Calculated properties

Q: What does DFT (r2SCAN) give for the Nb-V-Ir compound NbVIr6 (Fm-3m, cubic) (remark: doubtful: it includes the strain energy of another functional's geometry)?
A: The formation energy is -0.56 eV/atom.

Q: What does PET-MAD-S 1.6 (machine-learned potential) give for hexagonal La2O3 (P-3m1, trigonal)?
A: The mean lattice thermal conductivity at 300 K is 3.299 W/(m K), the lattice thermal conductivity across the c axis at 300 K is 3.526 W/(m K), the lattice thermal conductivity along the c axis at 300 K is 2.847 W/(m K) and the mean lattice thermal conductivity at 300 K with a single isotope of each element is 3.300 W/(m K).

Q: What does DFT (LDA) give for ordered ZnS0.5Te0.5 (R3m, rhombohedral) (uniaxial strain ∥ [0001]: -1.5%, transverse dimensions constant)?
A: The electron effective mass is 0.12 m_e.

Q: What does DFT (PBEsol) give for zirconium scandium nitride (ZrSc3N4) (Pm-3m, cubic)?
A: The formation energy is -2.11 eV/atom.

Task: estimate the WC result for ordered Sn0.5Ge0.5 (F-43m, cubic) (+3% biaxial strain parallel to (001)).
Answer: volume 29.4 Å³/atom

Task: estimate the hybrid DFT (HSE06) result for aluminum antimonide (AlSb) (F-43m, cubic).
Answer: calculated smallest direct gap 2.362 eV
In the lab, it shows a smallest direct gap of 2.3 eV.

Task: estimate the DFT (PBEsol) result for zinc-blende AlP (under +2.25% shear between [001] and [110]).
Answer: energy relative to the unstrained cell 1.918 meV/atom and shear stress 1.333 GPa

Q: What does DFT (LDA) give for cadmium oxide (CdO) (Fm-3m, cubic)?
A: The density of states within about 0.4 eV of the Fermi level is 0.269 states/eV per atom, the shear modulus (Hill average) is 51.19 GPa, the Young's modulus (Hill average) is 139.0 GPa, the elastic constant C11 is 240.2 GPa, the elastic constant C12 is 124.4 GPa and the elastic constant C44 is 47.17 GPa.

Q: What does DFT (PBEsol) give for rock-salt CaS (Fm-3m, cubic) (+0.8% biaxial strain parallel to (111))?
A: The lattice constant a is 5.651 Å, the density is 2.656 g/cm³, the mean distance to the nearest neighbour is 2.825 Å, the shortest distance from S to its first shell of neighbours is 2.825 Å, the longest distance from S to its first shell of neighbours is 2.825 Å and the strain normal to the (111) plane is -0.587 %.
In experiments on unstrained CaS (NaCl type, Fm-3m), a = 5.667 Å. In experiments on unstrained CaS (oldhamite, Fm-3m), the density is 2.58 g/cm³ (specific gravity).

Task: estimate the DFT (PBEsol) result for the Mo-Ru compound MoRu3 (P-6m2, hexagonal).
Answer: resistivity times mean free path, ρλ (in the basal plane) 5.171 10⁻¹⁶ Ω m² and resistivity times mean free path, ρλ (along c) 6.463 10⁻¹⁶ Ω m²

Task: estimate the MEAM (force field) result for B1 NbC (uniaxial strain ∥ [001]: +1.5%, transverse dimensions constant).
Answer: energy relative to the unstrained cell 4.334 meV/atom and uniaxial stress, positive in tension 7.604 GPa

Task: estimate the GLLB-SC result for cubic Na2S (at 2 GPa).
Answer: electron effective mass 0.37 m_e